First-principles data

Sn3GeO8 [C2/m]; rigid-ion Morse (force field); atomic volume 11.3 Å3/atom
Mo$_5$W$_2$ [C2/m], under 2.5 GPa; MACE-MPA-0 (machine-learned potential); atomic volume 15.7 Å3/atom
3R-WS2 [R3m], +1% biaxial strain in the (10-10) plane; rev-vdW-DF2; atomic volume 18.2 Å3/atom; vs measured: unstrained WS2 (R3m): volume = 17.74 Å³/atom (diffraction)
TiSiC2 [P3m1], +0.5% uniaxial strain along [0001]; PET-MAD-S 1.6 (machine-learned potential); atomic volume 11.7 Å3/atom
Pb4S3Te [Cm]; DFT (PBEsol); atomic volume 33.3 Å3/atom
Fe$_3$In$_2$Mo$_3$ [R-3m]; MACE-MPA-0 (machine-learned potential); atomic volume 15.2 Å3/atom
Hg2Zn2S3Se [P3m1]; PET-OMat-S (machine-learned potential); atomic volume 24.3 Å3/atom
CHf$_4$N$_4$Zr [R3m], -1% biaxial strain parallel to (0001); DFT (PBE); atomic volume 11.8 Å3/atom
Pb$_8$PdZn [C222]; DFT (PBEsol); atomic volume 27.4 Å3/atom
Ag [Fm-3m]; DFT (r2SCAN); atomic volume 17.3 Å3/atom; vs measured: volume = 17.05 Å³/atom (293 K, diffraction)
Sr3Zr3In2N2 [P-4m2]; DFT (PBEsol); atomic volume 21.8 Å3/atom
CHf$_2$PZr [R3m]; DFT (r2SCAN); atomic volume 17.2 Å3/atom
Mg$_3$S$_2$Se [Immm]; DFT (PBE); atomic volume 19.2 Å3/atom
MoNa$_2$O$_6$Ti [R3]; PET-OMAD-S (machine-learned potential); atomic volume 11.3 Å3/atom
Cs2PbZnBr6 [Pmm2]; r2SCAN+rVV10; atomic volume 35.8 Å3/atom
AgAs$_3$Cu$_4$S$_4$ [Pm], under 8 GPa; DFT (PBE); atomic volume 17.5 Å3/atom
GeSe$_6$Sn$_2$ [C2/m], -1.2% biaxial strain parallel to (001); CHGNet 0.3.0+D3(BJ) (machine-learned potential); atomic volume 23.6 Å3/atom
ordered In$_{0.5}$Al$_{0.5}$N [Cm], Cm ordering, 54% unlike pairs; DFT (PBEsol); atomic volume 12.8 Å3/atom
W$_2$Zr [Fd-3m]; DFT (PBEsol); atomic volume 18.2 Å3/atom; vs measured: volume = 18.40 Å³/atom (diffraction)
AsLiMnO$_5$ [P-1]; PBE+U; atomic volume 10.9 Å3/atom
hcp Ir, -3% biaxial strain parallel to (11-20); MACE-MPA-0 (machine-learned potential); atomic volume 14.0 Å3/atom; vs measured: unstrained Ir (Fm-3m): volume = 14.15 Å³/atom (diffraction)
CCrNTi [R3m]; DFT (PBEsol) (remark: not the ground state); atomic volume 9.0 Å3/atom
MnB2 [P6/mmm], -1.5% biaxial strain in the (0001) plane; AM05; atomic volume 7.3 Å3/atom; vs measured: unstrained MnB2 (P6/mmm): volume = 7.92 Å³/atom (diffraction)
C$_7$Si$_6$Ti [R3m]; GFN1-xTB (tight binding); atomic volume 11.3 Å3/atom